PBEsol run on Rh4Fe (R-3m, no. 166) finished: net magnetic moment μ = 0.52 μ_B/atom
r2SCAN+D3(BJ) run on Cu2MoCl6 (R-3), +1.5% biaxial strain in the (0001) plane finished: net magnetic moment μ = 0.22 μ_B/atom
BEEF-vdW run on FeN (I4/mmm) finished: net magnetic moment μ = 0.00 μ_B/atom
HSE06 run on NaOsBr6 (R-3m, no. 166), pressurized to 1 GPa finished: net magnetic moment μ = 0.38 μ_B/atom
r2SCAN run on VMn3Se6 (R-3, no. 148), +0.8% (0001) biaxial strain finished: net magnetic moment μ = 1.40 μ_B/atom
r2SCAN+rVV10 run on Ti2CoAu (P4/mmm, no. 123) finished: net magnetic moment μ = 0.38 μ_B/atom
r2SCAN run on CrCu3 (I4/mmm, no. 139), same cell size and shape as CrAl3 finished: net magnetic moment μ = 0.00 μ_B/atom
r2SCAN run on Sr2CuCrO3S (Pmmn, no. 59), ++−− spin pattern finished: net magnetic moment μ = 0.00 μ_B/atom
HSE06 run on Dy2RePt3Si4 (P-4m2, no. 115) finished: net magnetic moment μ = 1.01 μ_B/atom
r2SCAN run on FePtPd2 (P3m1, no. 156), ++−− spin pattern finished: net magnetic moment μ = 0.00 μ_B/atom
rSCAN run on TlCdCrBr6 (P312), on the lattice of TlCdCrCl6 finished: net magnetic moment μ = 0.33 μ_B/atom
PBEsol run on BiMnO3 (C2/c), spins ferromagnetic finished: net magnetic moment μ = 0.80 μ_B/atom [measured: BiMnO3 (monoclinic distorted perovskite, C2/c): saturation moment per atom = 0.72 μB (ceramic, 5 K, magnetometry)]